[r²SCAN] Mg4Pd5Ag (P4/mmm): imaginary part of the interband dielectric function at 0.5 eV = 46, imaginary part of the interband dielectric function at 0.75 eV = 27, imaginary part of the interband dielectric function at 1 eV = 16, imaginary part of the interband dielectric function at 1.25 eV = 12, imaginary part of the interband dielectric function at 1.5 eV = 11, imaginary part of the interband dielectric function at 2 eV = 11
[r²SCAN] PrNi2Bi2 (P4/nmm): bandwidth of hyperbolic dispersion = 0.00 eV, average interband dielectric loss factor ε″ over the 800–2500 nm band = 34
[r²SCAN] Ag5Al6 (Cm): elastic stiffness C46 = -6.8 GPa
[r²SCAN] La6CrO12 (R-3): E_hull = 136 meV atom⁻¹, cohesion energy = 6.46 eV atom⁻¹, crystal density = 6.02 g/cm3
[r²SCAN+rVV10] Ra2HfS4 (I4/mmm): formation energy from the elements = -2.2 eV atom⁻¹
[r²SCAN+U] Ra2La2Mn4O11 (Cmmm): ⟨q_Bader⟩(Ra) = 1.60 e, ⟨q_Bader⟩(La) = 2.16 e, ⟨q_Bader⟩(Mn) = 1.76 e, ⟨q_Bader⟩(O) = -1.32 e
[r²SCAN] HoCuSb2 (P4/nmm): ⟨q_Bader⟩(Ho) = 1.60 e, ⟨q_Bader⟩(Cu) = -0.10 e, ⟨q_Bader⟩(Sb) = -0.75 e
[r²SCAN] NaZn4Sb3 (P63/mmc): atomic volume = 25 A^3/atom [expt.: volume = 24.94 Å³/atom (295 K, diffraction)]
[r²SCAN] Sc8PTe3Se3 (R-3m): real part of the dielectric constant at a wavelength of 633 nm = -2.2, imaginary part of the dielectric function at 633 nm = 8.7
[r²SCAN] Sc3Pt2Ga4 (C2/m): atomic volume = 17 A^3/atom
[r²SCAN] Sc2Zr3Zn3 (Immm): ωp = 2.44 eV, √⟨v_F²⟩ = 2.52 ×10⁵ m/s, product of resistivity and mean free path = 22.4 ×10⁻¹⁶ Ω m², minimum plasma frequency = 1.67 eV, max. plasma freq. = 2.90 eV, resistivity scaling figure of merit ρλ for the best axis = 16.5 ×10⁻¹⁶ Ω m²
[r²SCAN] Cr3Ir (Pm-3n): elastic stiffness C11 = 350 GPa, elastic stiffness C12 = 78.9 GPa, elastic stiffness C44 = 91.1 GPa